DFT results

compound, space group, system, theory, result
B₇Sc₂W₅, "Cmcm, #63", -, r²SCAN, elastic shear modulus 215 GPa; Young's modulus (Y) 516 GPa
half-Heusler TiCoSb, F-43m, "ion: H, by: interstitial, charge: 1, directions: 1", "r²SCAN (on a learned potential's structures, which DFT didn't relax again where its forces were small, with any size correction from that potential's own relaxations)", migration barrier for interstitial H⁺ along the easiest path 1.07 eV
AuGeY, "P6₃mc, #186", -, r²SCAN, elastic shear modulus 49 GPa; Young's modulus (Y) 127 GPa
(110)-oriented AlAuTe₂ surface, "I4̄2d, #122", -, RPBE, DFT (RPBE) adsorption energy for H* 0.68 eV
Mg₂O₈Sn₃, "P4₃32, #212", ion: Mn2+, "a hybrid's calculation of manganese's light (HSE06 ΔSCF on r²SCAN+U's structure, scaled to measurement)", Mn²⁺ emission energy 2.4 eV
PdTe₂Y, "P3̄m1, #164", -, r²SCAN+rVV10, net spin moment 0.00 μ_B/atom
NiPd₃Sc₄, "Im3̄m, #229", -, r²SCAN, elastic shear modulus 43 GPa; Young's modulus (Y) 115 GPa
AlCu₁₆Hg₇LaSi₇Te₃₂, "P4̄2m, #111", -, HSEsol, net spin moment 0.00 μ_B/atom